- Y$_{2}$Sc$_{3}$InP$_{6}$ [Cm]: DFT (r2SCAN) density of states within about 0.4 eV of the Fermi energy 0.111 states/eV per atom
- AsTe [Fm-3m], +2.4% uniaxial strain along [111]: DFT (PBE) (remark: without LO-TO splitting) highest-frequency Γ mode without LO–TO splitting 134 cm^-1
- HfCrTiN$_{3}$ [P3m1]: DFT (PBEsol) (remark: not the ground state) mass density 9.158 g cm⁻³, ⟨d$_{NN}$⟩ 2.107 Å, a-axis lattice constant 3.065 Å, cell parameter along the c axis 7.139 Å, average distance from the Cr site to its 6 nearest neighbors 2.074 Å
- Ir$_{2}$PtPdSi$_{4}$ [Pm]: SevenNet-l3i5 (machine-learned potential) (remark: without LO-TO splitting) highest-frequency Γ mode without LO–TO splitting 394 cm^-1
- WGe$_{2}$SiO$_{8}$ [P3]: DFT (PBEsol) ΔE$_{f}$ -1.92 eV/atom
- beta-quartz SiO$_{2}$: PBE+D3(BJ) calculated lowest direct band-gap energy E$_{dir}$ 5.731 eV; vs experimental value: SiO2 (P42/mnm): optical gap 8.75 eV (single crystal, 290 K, optical absorption threshold)
- Ag2CuSn [Pmn21], at 20 GPa: PW91 density of states within about 0.2 eV of the Fermi energy 0.220 states/eV per atom
- Li$_{2}$ZnV$_{3}$O$_{8}$ [P31c]: PBE+U ΔE$_{f}$ -2.37 eV/atom
- PtNiAl$_{3}$ [P3m1], at a pressure of 8 GPa: DFT (r2SCAN) calculated band gap 0.00 eV
- IrRh$_{2}$Al [P4/mmm]: DFT (PBEsol) elastic constant C$_{33}$ 349.3 GPa, elastic constant C$_{44}$ 149.0 GPa, unscreened plasma energy averaged over polarisation directions 5.900 eV, bare in-plane plasma frequency ω$_{p}$,ab 6.365 eV, Drude ħω_p (c-axis component) 4.838 eV, mean ρ$_{0}$ × λ over crystal directions 6.920 10⁻¹⁶ Ω m²
- Ga$_{3}$Al$_{3}$As$_{2}$Sb$_{4}$ [Cm]: PBE+D3(BJ) (remark: doubtful: the gap is so narrow that the bands may be crossed or inverted) calculated lowest direct band-gap energy E$_{dir}$ 0.051 eV
- ScNiSb [F$\bar{4}$3m], constrained to the ScPtSb lattice: DFT (PBEsol) highest spin magnetic moment among all atomic sites 0.000 μ_B